Calculated properties

Formula & Space group & Case & Theory & Remark & Result & lab value \\
\hline
LaNbSe4 & C2/c & - & DFT (PBEsol) & - & volume 25.7 Å³/atom & - \\
platinum & Fm-3m & - & DFT (PBEsol) & - & phonon-limited resistivity at 300 K 8.3 μΩ cm & resistivity 10 μΩ cm (293 K, wire) \\
B1 muriate of potash & - & - & DFT (r2SCAN) & - & Poisson's ratio (Hill average) 0.257; longitudinal speed of sound in a polycrystal 4.009 km/s; transverse speed of sound in a polycrystal 2.293 km/s; elastic Debye temperature 241.2 K & Poisson's ratio 0.27 (sylvite, isotropic polycrystal average), longitudinal speed of sound 3.946 km/s (rock salt, 298 K, Hill average from single-crystal elastic constants, ultrasonic pulse), transverse speed of sound 2.18 km/s (sylvite, isotropic polycrystalline average), Debye temperature 235 K (calorimetric, limit T to 0 K) \\
half-Heusler LiGaSi & - & - & AM05 & - & volume 16.9 Å³/atom & volume 18.83 Å³/atom (diffraction) \\
Hf2TiC3 & P-3m1 & - & DFT (r2SCAN) & - & resistivity times mean free path, ρλ (in the basal plane) 26.60 10⁻¹⁶ Ω m²; resistivity times mean free path, ρλ (along c) 24.87 10⁻¹⁶ Ω m²; Poisson's ratio (Hill average) 0.195; longitudinal speed of sound in a polycrystal 6.928 km/s; transverse speed of sound in a polycrystal 4.264 km/s; elastic Debye temperature 616.6 K & - \\
AlBN2 & Cm & -1% isotropic strain within the (001) plane & rev-vdW-DF2 & - & longest distance from Al to its first shell of neighbours 1.899 Å; strain normal to the (001) plane 0.295 % & - \\
Ti2CIn & P63/mmc & - & DFT (r2SCAN) & - & density of states within about 0.2 eV of the Fermi level 0.291 states/eV per atom & - \\
zinc-blende ZnS & F-43m & - & DFT (PBEsol) & - & calculated band gap 2.09 eV & band gap 3.54 eV (sphalerite, 298 K) \\
rutile germanium(IV) oxide & - & -1.2% isotropic strain within the (001) plane & PBE+D3(BJ) & - & energy relative to the unstrained cell 3.368 meV/atom; mean in-plane stress, positive in tension -4.391 GPa & - \\
LaPd & Cmcm & - & DFT (PBEsol) & without LO-TO splitting & top optical phonon 125 cm-1 & - \\
Li2AgAl & F-43m & - & WC & - & density of states within about 0.2 eV of the Fermi level 0.321 states/eV per atom; mean Fermi velocity 10.05 10⁵ m/s & - \\
HgZn2S3 & P3m1 & - & PET-OMAD-S (machine-learned potential) & - & shear modulus (Hill average) 25.94 GPa; Young's modulus (Hill average) 69.06 GPa; elastic constant C11 104.3 GPa; elastic constant C12 47.10 GPa; elastic constant C13 46.08 GPa; elastic constant C33 129.8 GPa & - \\
SrGaSnH & P3m1 & uniaxial [0001] strain of +4.5% & GLLB-SC & - & calculated band gap 0.87 eV & - \\
silver bismuth ditelluride & R-3m & - & DFT-LDA & - & density of states within about 0.2 eV of the Fermi level 0.215 states/eV per atom; mean Fermi velocity 5.577 10⁵ m/s & - \\
VZrC2 & P-6m2 & - & PET-OMat-S (machine-learned potential) & - & shear modulus (Hill average) 63.15 GPa; Young's modulus (Hill average) 170.5 GPa; elastic constant C11 246.3 GPa; elastic constant C12 214.5 GPa; elastic constant C13 84.98 GPa; elastic constant C33 452.3 GPa & - \\
AgGa & P-6m2 & - & DFT (PBEsol) & - & lowest optical phonon at the zone centre (negative if imaginary) 84.14 cm⁻¹; resistivity from phonons at 300 K (in the basal plane) 9.924 μΩ cm; resistivity from phonons at 300 K (along c) 9.170 μΩ cm; electron-phonon coupling constant λ 0.514; electrons' mean free path at 300 K 11.51 nm & - \\